1. LiFeSe₂O₈ in C2/m: r²SCAN magnetic moment per atom 0.42 Bohr magnetons per atom
2. LaVO3 in Pm-3m: GGA-PBEsol (remark: not the ground state; doubtful) magnetic moment per atom 0.12 Bohr magnetons per atom
3. GdCl3 in P63/m, +2% uniaxial strain along [0001], other dimensions held: GGA-PBEsol magnetic moment per atom 1.75 Bohr magnetons per atom [expt.: unstrained GdCl3 (P63/m): saturation moment per atom 1.75 μB]
4. Ni in Fm-3m: revPBE magnetic moment per atom 0.67 Bohr magnetons per atom [expt.: saturation moment per atom 0.616 μB (extrapolated to 0 K)]
5. intermetallic Ni₃Fe in R-3m, uniaxial [0001] strain of -3.6%, laterally clamped: GGA-PBEsol magnetic moment per atom 1.07 Bohr magnetons per atom [expt.: unstrained Ni3Fe (Cu3Au type, Pm-3m): saturation moment per atom 1.2 μB (ordered, approximate)]
6. tungsten titanium vanadium oxide WTiV₂O₈ in P2/m, under uniaxial strain of -3% in the [001] direction: GGA-PBE magnetic moment per atom 0.28 Bohr magnetons per atom
7. intermetallic HfV₆Al₆ in P6/mmm: GGA-PBE magnetic moment per atom 0.00 Bohr magnetons per atom
8. L10 MnNi in P4/mmm: LDA magnetic moment per atom 0.00 Bohr magnetons per atom
9. intermetallic MnFe₂Co in C2/m, under uniaxial strain of -1.2% in the [100] direction: LDA magnetic moment per atom 2.15 Bohr magnetons per atom
10. barium titanium oxide BaTi₃O₆ in P4/mmm: r²SCAN magnetic moment per atom 0.19 Bohr magnetons per atom
11. cadmium manganese zinc telluride CdMn₂ZnTe₄ in Cm, -1% isotropic strain within the (001) plane: GGA-PBE magnetic moment per atom 1.25 Bohr magnetons per atom
12. nickel indium sulfide NiIn₂S₄ in Fd-3m, under uniaxial strain of -1.5% in the [111] direction: GGA-PBEsol magnetic moment per atom 0.17 Bohr magnetons per atom
13. Fe2Ni in I4/mmm: WC magnetic moment per atom 1.87 Bohr magnetons per atom
14. potassium silver cobalt oxide KAgCoO₂ in P-1: PBE+U magnetic moment per atom 0.10 Bohr magnetons per atom
15. intermetallic CoPd in R-3m, uniaxial [0001] strain of +2%, laterally clamped: GGA-PBEsol magnetic moment per atom 1.08 Bohr magnetons per atom [expt.: unstrained CoPd (alloy, Fm-3m): saturation moment per atom 1.165 μB (magnetic induction)]
16. LaRh4Co3O12 in Im-3: PBE+U magnetic moment per atom 0.10 Bohr magnetons per atom
17. lithium lanthanum ruthenium oxide LiLaRu₂O₆ in P4/mmm, at 20 GPa: HSE (remark: doubtful) magnetic moment per atom 0.40 Bohr magnetons per atom
18. Co₂OTe in P3m1: GGA-PBE magnetic moment per atom 0.69 Bohr magnetons per atom
19. V4AlS8 in F-43m, +2.25% shear strain between [001] and [110]: GGA-PBE magnetic moment per atom 0.38 Bohr magnetons per atom
20. MnP-type FeP in Pnma, +4.5% shear strain between [100] and [001]: r²SCAN magnetic moment per atom 0.00 Bohr magnetons per atom
21. SnReSe4 in P-3m1, at 1.5 GPa: LDA magnetic moment per atom 0.14 Bohr magnetons per atom
22. copper nickel sulfide Cu₂NiS₃ in P-6m2, lattice parameters set to Cu₂NiSe₃ values: r²SCAN magnetic moment per atom 0.23 Bohr magnetons per atom
23. magnesium manganese oxide Mg₄MnO₅ in I4/mmm, +1% isotropic strain within the (001) plane: GGA-PBEsol magnetic moment per atom 0.48 Bohr magnetons per atom
24. intermetallic La₁₂Ni₆Cd in Im-3: GGA-PBE magnetic moment per atom 0.00 Bohr magnetons per atom